{"formula": "CaBeC", "sg": "P63/mmc, #194", "xc": "HSE06", "computed energy band gap [eV]": 0.06}
{"formula": "Bi2InSe4Cl", "sg": "C2/m", "xc": "r2SCAN+rVV10", "ρ_calc [g/cm³]": 7.02, "atomisation energy per atom [eV per atom]": 3.15}
{"formula": "ScAlSe3", "sg": "C2/m, #12", "xc": "r2SCAN+rVV10", "average volume per atom [Å³ per atom]": 25.1}
{"formula": "lithium gallate (LiGaO2)", "sg": "Pna21, #33", "xc": "r2SCAN+rVV10", "net magnetic moment μ [μB/atom]": 0.00}
{"formula": "wurtz-kesterite Ag2ZnSiS4", "case": "temperature: 300, bands: hse06, carriers: holes, doping: 19", "xc": "strained cells' levels (r2SCAN, without spin-orbit coupling)", "hole deformation potential [eV]": 1.9}
{"formula": "NaHg2AlBr6", "sg": "P1, #1", "xc": "a learned potential, harmonic, on a structure that the potential relaxed and DFT didn't", "lowest Γ-point optical phonon frequency from a machine-learned potential (negative if imaginary) [cm⁻¹]": 26, "highest Γ-point phonon frequency without LO-TO splitting (machine-learning potential) [cm⁻¹]": 417, "lowest cell-doubling zone-boundary phonon frequency (MLIP, imaginary modes shown as negative) [cm⁻¹]": 8, "MLIP minimum phonon frequency ω_min (negative if imaginary, otherwise 0) [cm⁻¹]": 0, "highest phonon wavenumber calculated with a machine-learning force field [cm⁻¹]": 430, "average phonon frequency from a machine-learning interatomic potential [cm⁻¹]": 122}
{"formula": "Sn4P3S(100)", "sg": "Pm-3m, #221", "xc": "PBEsol", "specific surface energy [J/m²]": 0.44}
{"formula": "Ta3SiC2S4", "sg": "P-3m1", "xc": "r2SCAN+rVV10", "ρ_calc [g/cm³]": 7.69, "E_compound − E_competing phases [meV/atom]": 124, "atomisation energy per atom [eV per atom]": 6.61, "electronic density of states at the Fermi level N(EF) [per eV per atom]": 0.26}
{"formula": "Na7Pd4As", "sg": "P3m1, #156", "xc": "r2SCAN, from the optical spectrum", "plasma frequency ωp of the free electrons [eV]": 2.78}
{"formula": "TaNbSe2Cl2", "sg": "Pmn21, #31", "xc": "r2SCAN", "effective mass of electrons [m₀]": 0.79}
{"formula": "BHS", "sg": "R3m", "xc": "at 0 K, r2SCAN+rVV10", "largest clamped electro-optic coefficient [pm/V]": 0.60, "highest clamped EO figure of merit n³r [pm/V]": 5.4, "clamped n³r/ε in the optimal direction (ε parallel to the applied field) [pm/V]": 1.04}
{"formula": "RbBrF", "sg": "R-3m, #166", "xc": "r2SCAN+rVV10", "ρ_calc [g/cm³]": 3.28, "atomisation energy per atom [eV per atom]": 2.99}
{"formula": "LaPaN2Se", "sg": "Amm2, #38", "case": "temperature: 300", "xc": "Boltzmann equation in r2SCAN", "average lattice thermal conductivity at 300 K from the Boltzmann transport equation with r2SCAN [W/(m·K)]": 10.29}
{"formula": "TlCu2Te2", "sg": "I4/mmm, #139", "xc": "r2SCAN+rVV10", "average volume per atom [Å³ per atom]": 24.3}
{"formula": "ZrNi2Pt", "sg": "I4/mmm, #139", "xc": "PBEsol", "e-ph-limited resistivity at 300 K, minimised over current direction [micro-ohm cm]": 14.22, "maximum-to-minimum directional resistivity ratio": 1.56, "electron-phonon resistivity at 77 K in the Ziman approximation [micro-ohm cm]": 3.00, "phonon-limited temperature coefficient of resistivity α (300 K) [% per K]": 0.36, "Drude transport lifetime τtr at T = 300 K [fs]": 20.3, "Drude plasma frequency ωp from PBEsol [eV]": 3.59}
{"formula": "Sr2InN", "sg": "Cmcm, #63", "xc": "rev-vdW-DF2", "ρ_calc [g/cm³]": 4.91, "E_compound − E_competing phases [meV/atom]": -10, "electronic density of states at the Fermi level N(EF) [per eV per atom]": 0.42}
{"formula": "PrMgPd2", "sg": "Fm-3m", "xc": "r2SCAN", "average volume per atom [Å³ per atom]": 20.6}
{"formula": "Na5Bi2H", "sg": "Immm, #71", "xc": "r2SCAN", "ρ_calc [g/cm³]": 4.02, "E_compound − E_competing phases [meV/atom]": 81, "electronic density of states at the Fermi level N(EF) [per eV per atom]": 0.02}
{"formula": "Th3P4-type Tb3S4", "xc": "r2SCAN", "remark": "4f moments left out", "net magnetic moment μ [μB/atom]": 0.00}
{"formula": "Hf2CoCuSn2", "sg": "I-42d, #122", "xc": "r2SCAN", "average volume per atom [Å³ per atom]": 18.9}
{"formula": "rubidium zirconate (Rb2ZrO3)", "sg": "Cmcm, #63", "xc": "r2SCAN", "net magnetic moment μ [μB/atom]": 0.00}
{"formula": "niobium arsenide (NbAs)", "sg": "I41md, #109", "xc": "r2SCAN", "plasmonic FOM (−Re ε/Im ε) at 633 nm": 0.00, "reflectivity R(λ = 633 nm) [%]": 51, "light transmittance τv of a layer of thickness 10 nm under daylight illumination [%]": 23}
{"formula": "CaNb2O4", "sg": "Pbcm, #57", "xc": "r2SCAN", "heat of formation [eV per atom]": -2.91}
{"formula": "Li4Sr3Si2N6", "sg": "C2/m, #12", "xc": "r2SCAN", "ρ_calc [g/cm³]": 3.91, "E_compound − E_competing phases [meV/atom]": -17, "atomisation energy per atom [eV per atom]": 4.39}
{"formula": "double perovskite cesium sodium scandium chloride", "sg": "Fm-3m, #225", "xc": "r2SCAN+rVV10", "lowest zone-centre optical mode frequency [cm⁻¹]": 49, "highest zone-centre phonon wavenumber with the longitudinal-optical (LO) correction [cm⁻¹]": 351}
{"formula": "Rb3BAs2", "sg": "C2/c, #15", "xc": "r2SCAN, of the electrons alone, at long wavelengths", "linear birefringence": 0.473, "optical index n": 2.063}
{"formula": "Sc2Be2P3", "sg": "R-3m, #166", "xc": "linear response in PBEsol", "electron-phonon coupling constant λ": 0.16}
{"formula": "Tl3Sb", "sg": "Fm-3m", "xc": "r2SCAN", "ρ_calc [g/cm³]": 9.94, "atomisation energy per atom [eV per atom]": 2.19, "electronic density of states at the Fermi level N(EF) [per eV per atom]": 0.415}
{"formula": "RbPd2Se3", "sg": "R-3m, #166", "xc": "optB86b-vdW", "computed energy band gap [eV]": 0.65}
{"formula": "Bi(CO3)F", "sg": "Fdd2, #43", "xc": "HSE06", "average volume per atom [Å³ per atom]": 22.0}
{"formula": "LuMnCoB2", "sg": "I-4m2, #119", "xc": "PBE", "net magnetic moment μ [μB/atom]": 0.40}
{"formula": "ZnSc2Se4", "sg": "Pnma, #62", "case": "start: r²SCAN", "xc": "G₀W₀@r2SCAN", "minimum direct G0W0 band gap (r2SCAN starting point) [eV]": 2.58, "energy difference between the lowest direct and fundamental quasiparticle gaps (G₀W₀, r²SCAN starting point) [eV]": 0.00, "measured": "ZnSc2Se4 (Fd-3m): band gap = 1.35 eV (powder, diffuse reflectance)"}